Crystal & Space group & Case & Functional & Remark & Result & measured \\
\hline
WMoS$_{2}$Se$_{2}$ & Pm, #6 & -1.5% biaxial strain in the (001) plane & rev-vdW-DF2 & doubtful & electron effective mass 0.52 m0 & - \\
ScAlO$_{3}$ & R32, #155 & on the lattice of InAlO3 & LDA & - & directionally averaged hole effective mass (harmonic mean) 1.128 m0 & - \\
ilmenite NiTiO$_{3}$ & R-3, #148 & +1.2% uniaxial strain along [1-100] & PBE & - & mean transverse strain ε$_{trans}$ -0.404 % & - \\
Zn2AsI & P-6m2 & at 2 GPa & PBEsol & - & cell volume per atom 21.0 Å³ per atom & - \\
GaAl$_{4}$As$_{5}$ & Imm2, #44 & - & MACE-MPA-0 (machine-learned potential) & - & cell volume per atom 23.4 Å³ per atom & - \\
HfZrSi$_{2}$O$_{8}$ & I-4m2, #119 & at 10 GPa & WC & - & cell volume per atom 10.4 Å³ per atom & - \\
NaReO$_{4}$ & I4$_{1}$/amd, #141 & - & MACE-MPA-0 (machine-learned potential) & without LO-TO splitting & highest phonon wavenumber at q = 0 (without LO–TO splitting) 971 cm-1 & - \\
W$_{3}$MoSe$_{4}$Te$_{4}$ & Pmm2, #25 & -2% uniaxial strain along [001] & PBE+D3(BJ) & - & cell volume per atom 21.8 Å³ per atom & - \\
InGa$_{3}$Al$_{2}$N$_{6}$ & Cm, #8 & +0.75% biaxial strain in the (001) plane & PBE & - & directionally averaged hole effective mass (harmonic mean) 0.564 m0; strain-induced change in total energy 1.481 meV atom⁻¹; avg. in-plane stress (+ = tension) 2.733 GPa & - \\
CrNbS$_{4}$ & P-6m2, #187 & at 4 GPa & r2SCAN & doubtful & average DOS within approximately ±0.2 eV of the Fermi level 0.451 states/eV per atom & - \\
Sn4C3Ge & P-4m2 & - & r2SCAN & - & average DOS within approximately ±0.2 eV of the Fermi level 0.142 states/eV per atom & - \\
GaAlN$_{2}$ & P3m1, #156 & +2% biaxial strain in the (0001) plane & PBE & - & lowest zone-center optical phonon frequency (negative if imaginary) 118.1 cm-1; orientationally averaged electronic relative permittivity ε$_{r}$,∞ 5.311; direction-averaged n(0) 2.304; linear birefringence (e-ray index minus o-ray index) 0.013 & Al0.5Ga0.5N (alloy, P63mc): electronic permittivity 4.4 (film, in the basal plane, infrared ellipsometry) \\
Ag$_{2}$CuIn$_{3}$Sn$_{2}$ & Pm, #6 & - & SevenNet-0 (machine-learned potential) & doubtful: it relaxed to a cell whose proportions differ from the given one's by over 8% & lowest zone-center optical phonon frequency (negative if imaginary) 30.01 cm-1 & - \\
rock-salt CaO & Fm-3m & at 0.5 GPa & LDA & - & calculated E$_{gap}$ 3.40 eV & CaO (NaCl type, Fm-3m) at ambient pressure: band gap 7.0 eV (approximate value) \\
HfSnSSe$_{3}$ & P3m1, #156 & - & PBEsol & - & electron effective mass 0.38 m0 & - \\
InTe & I4/mcm, #140 & - & PBE & without LO-TO splitting & highest phonon wavenumber at q = 0 (without LO–TO splitting) 175 cm-1 & - \\
FeCoPtNi & Pmmm & - & PBE & - & total magnetic moment per atom 1.40 Bohr magnetons per atom & Fe0.25Co0.25Ni0.25Pt0.25 (alloy, Fm-3m): saturation moment per atom 1.456 μB (50 K, isothermal magnetization curve) \\
HfTi3Si4 & Pm & - & PBE & - & a-axis lattice constant 5.079 Å; cell length b 3.681 Å; cell length c 6.645 Å; ρ$_{calc}$ 5.807 g/cm^3; mean distance to the closest neighbouring atom 2.513 Å; lattice parameter β (conventional cell) 90.51 ° & - \\
InGa$_{5}$P$_{6}$ & Cm, #8 & - & PBEsol & - & electron effective mass 0.17 m0 & - \\
Al4PAs3 & Pc & on the lattice of Ga4PAs3 & PBEsol & doubtful & electron effective mass 0.31 m0 & - \\
Ni$_{2}$H & R-3m, #166 & spins alternating (0001) planes & PBE & - & total magnetic moment per atom 0.00 Bohr magnetons per atom & - \\
ZrSSe & P3m1, #156 & - & PBE+D3(BJ) & without LO-TO splitting & highest phonon wavenumber at q = 0 (without LO–TO splitting) 309 cm-1 & - \\
Cu2GaScO4 & P-3m1 & - & GW (G0W0@PBE) & - & calculated smallest direct gap 2.862 eV & - \\
Ga3AlSb4 & P1 & Cm order with 42% unlike pairs & PBEsol & - & ρ$_{calc}$ 5.236 g/cm^3; mean distance to the closest neighbouring atom 2.645 Å & - \\